Nb2Au (I4/mcm); DFT (r2SCAN); V/N: 18.3 Å³/atom
Mn2NbB4 (Immm); DFT-PBEsol; V/N: 8.6 Å³/atom
titanium(II) sulfide (P-6m2), +0.8% biaxial strain in the (11-20) plane; DFT-PBEsol; V/N: 14.4 Å³/atom; vs measured: unstrained TiS (R-3m): volume = 14.86 Å³/atom (diffraction)
Pd4Cd5 (C2/m); PET-MAD-S 1.6 (machine-learned potential); V/N: 17.4 Å³/atom
C16H10HgN4S4 (C2), at 3 GPa; HSE06+D3; V/N: 10.8 Å³/atom; vs measured: C16H10HgN4S4 (C2) at ambient pressure: volume = 12.51 Å³/atom (105 K, diffraction)
RbLi2BrCl2 (Immm), -1.6% uniaxial strain along [010]; DFT (r2SCAN); V/N: 24.4 Å³/atom
WCu5 (Amm2), -4.5% biaxial strain in the (100) plane; PET-OMat-S (machine-learned potential); V/N: 12.0 Å³/atom
Ba2ZnF6 (I4/mmm), -2% biaxial strain in the (110) plane; hybrid DFT (HSE06); V/N: 15.1 Å³/atom
ZrTa2Mo2C5 (C2/m), +3% biaxial strain in the (100) plane; PET-OMat-S (machine-learned potential); V/N: 11.8 Å³/atom
LiAgIn2Se4 (I-4), +2% biaxial strain in the (100) plane; DFT-PBEsol; V/N: 26.8 Å³/atom
SmNiRuGe2 (I-4m2), at 3 GPa; DFT (r2SCAN); V/N: 17.1 Å³/atom
In6AlAsP2Sb4 (Cm); DFT-PBEsol; V/N: 29.9 Å³/atom
NbSeSH (R3m), -1.5% uniaxial strain along [11-20]; rVV10; V/N: 16.2 Å³/atom
Re4Se3Te5 (Cm); r2SCAN+rVV10; V/N: 23.5 Å³/atom
Pd4AuCuSn2 (Pmmm), -1.5% biaxial strain in the (001) plane; hybrid DFT (HSE06); V/N: 16.0 Å³/atom
Pt5SSe8Te (P3m1), +1% biaxial strain in the (0001) plane; r2SCAN+D3(BJ); V/N: 21.0 Å³/atom
In3Al2As5 (C2/m); DFT-PBEsol; V/N: 20.8 Å³/atom
NiAu2CuSn4 (C2/m); DFT (r2SCAN); V/N: 20.1 Å³/atom
Co2Pt3 (R-3m); PET-OMat-S (machine-learned potential); V/N: 14.0 Å³/atom
Y2WMoGe2C (Cm), -3% uniaxial strain along [001]; PET-OMAD-S (machine-learned potential); V/N: 17.4 Å³/atom
NiAgCu6 (Pmm2), -1% biaxial strain in the (010) plane; DFT (r2SCAN); V/N: 11.9 Å³/atom
BaCa3O4 (Cmmm), at 4.5 GPa; DFT-PBEsol; V/N: 14.8 Å³/atom
CaIrO3-type gallium(III) oxide (Cmcm); GFN1-xTB (tight binding); V/N: 10.3 Å³/atom; vs measured: Ga2O3 (C2/m): volume = 10.44 Å³/atom (273 K, diffraction)
La5P4S (Immm); DFT (r2SCAN); V/N: 27.5 Å³/atom